Computed values

With r²SCAN+rVV10, we obtain for Hf$_{2}$CsSe$_{6}$ (space group Immm) a formation energy of -1.32 eV/atom. With HSEsol, we obtain for lithium hexafluoroplumbate (Li$_{2}$PbF$_{6}$) (space group P4$_{2}$/mnm) a magnetic moment of 0.00 μB/atom. With r²SCAN+rVV10, we obtain for Rb$_{2}$OHCl (space group P2$_{1}$/m) a magnetic moment of 0.00 μB/atom. Calculations on Co$_{2}$AsO$_{4}$F (space group I4$_{1}$/amd) with r²SCAN+rVV10 yield a magnetic moment of 0.00 μB/atom. With r2SCAN, we obtain for Mn$_{2}$YO$_{4}$ (space group P$\bar{1}$) a volume of 11.2 Å³/atom. Calculations on TiAlAc$_{2}$O$_{6}$ (space group I4/mmm) with HSE06 yield a magnetic moment of 0.00 μB/atom. Calculations on AuSr$_{2}$P (space group R$\bar{3}$m) with r2SCAN yield a magnetic moment of 0.00 μB/atom. With PBE, we obtain for GdCs$_{3}$I$_{6}$ (space group P$\bar{3}$1c) a formation energy of -1.55 eV/atom. With r²SCAN+U, we obtain for TiMnO$_{4}$ (space group Cmmm) a largest atomic moment of 2.61 μB, a magnetisation of 0.00 T and a lead of parallel spins over the best other order of -6 meV per magnetic atom. With r2SCAN, we obtain for MoFeCa$_{2}$O$_{6}$ (space group R3) a volume of 11.5 Å³/atom. Experimentally, MoFeCa2O6 (P21/c) has a volume of 11.52 Å³/atom (diffraction). With r2SCAN, we obtain for Co$_{2}$UGe$_{2}$ (space group C2/m) a formation energy of -0.34 eV/atom. Calculations on Ni$_{4}$CoLa (space group Cmmm) with r2SCAN yield a largest atomic moment of 1.92 μB, a magnetisation of 0.44 T, a size of the spin polarisation at Fermi level of 58 % and a lead of parallel spins over the best other order of 26 meV per magnetic atom.